With LDA, we obtain for LiAuI4 [P2_1/c] (+1% isotropic strain within the (001) plane) a mean electron mass of 0.53 electron masses.
With r²SCAN, we obtain for Mg2GeO4 [P-3m1] a mean electron mass of 0.40 electron masses.
Calculations on MgGaAlO4 [Imma] (-1.5% isotropic strain within the (001) plane) with AM05 yield a mean electron mass of 0.33 electron masses.
When ZnS (P63mc) is measured, the electron mass is 0.28 m_e (experimental value quoted from Madelung's 1992 compilation). Calculations on wurtzite ZnS [P63mc] with AM05 yield a mean electron mass of 0.18 electron masses.
Calculations on AlTaO4 [Cmc21] (+1.5% uniaxial strain along [001]) with GGA-PBE (remark: doubtful) yield a mean electron mass of 2.16 electron masses.
With GGA-PBE, we obtain for ScAlO3 [R3c] (remark: doubtful) a mean electron mass of 2.87 electron masses.
With mBJ, we obtain for ordered CdTe0.75Se0.25 [P-43m] (+5.4% shear deformation between [001] and [110]) a mean electron mass of 0.15 electron masses.
With PBE+D3(BJ), we obtain for AlB7N8 [Imm2] (remark: doubtful) a mean electron mass of 0.72 electron masses.
With LDA, we obtain for α-TiNBr [Pmmn] (-0.75% isotropic strain within the (001) plane) (remark: doubtful) a mean electron mass of 0.23 electron masses.
Calculations on TiSiC2 [R3m] with GGA-PBEsol (remark: doubtful) yield a mean electron mass of 0.77 electron masses.
As measured, MoSe2 (1H monolayer, P63/mmc) has an electron mass of 0.8 m_e (monolayer, temperature dependence of Shubnikov-de Haas oscillation amplitude). With GFN1-xTB (tight binding), we obtain for 3R-MoSe2 [R3m] (-1.5% biaxial strain in the (0001) plane) (remark: doubtful: it relaxed to a cell whose proportions differ from the given one's by over 8%) a mean electron mass of 1.00 electron masses.
Calculations on Pb2ZrTiO6 [P4mm] (+1.2% isotropic strain within the (001) plane) with GGA-PBEsol (remark: doubtful) yield a mean electron mass of 0.84 electron masses.
With revPBE+D3, we obtain for ZnSnO2 [P4/nmm] (remark: doubtful) a mean electron mass of 0.37 electron masses.
With r²SCAN, we obtain for ordered In1.5Ga0.5S3 [R3] (-3% isotropic strain within the (0001) plane) a mean electron mass of 0.12 electron masses.
Calculations on BiBr3 [P6_322] with r²SCAN+D3(BJ) (remark: doubtful: the result may have an error that comes from the set-up or the analysis) yield a mean electron mass of 0.39 electron masses.
With GGA-PBE, we obtain for CuScF4 [R-3m] a mean electron mass of 0.60 electron masses.
With GGA-PBE, we obtain for ordered Ga1.5Al0.5O3 [Cm] (+3.6% uniaxial strain parallel to [100]) a mean electron mass of 0.27 electron masses.
Calculations on CsRbZrF6 [P-3m1] with GGA-PBE (remark: doubtful: the result may have an error that comes from the set-up or the analysis) yield a mean electron mass of 4.51 electron masses.
With LDA+U, we obtain for CuBiBr2I2 [P2/m] (6 GPa) a mean electron mass of 0.32 electron masses.
Calculations on Ti3SiO8 [P2/m] with GGA-PBEsol yield a mean electron mass of 0.94 electron masses.
With RPBE, we obtain for Zn5SSe3Te [Imm2] a mean electron mass of 0.10 electron masses.
Calculations on In2GaAl2Sb5 [Cm] (-3% isotropic strain within the (001) plane) with r²SCAN yield a mean electron mass of 0.15 electron masses.
Calculations on Cs2Tl2Br3Cl3 [Fmm2] with r²SCAN+D4 yield a mean electron mass of 0.28 electron masses.
With GGA-PBE, we obtain for MgCdTe2 [R3m] a mean electron mass of 0.12 electron masses.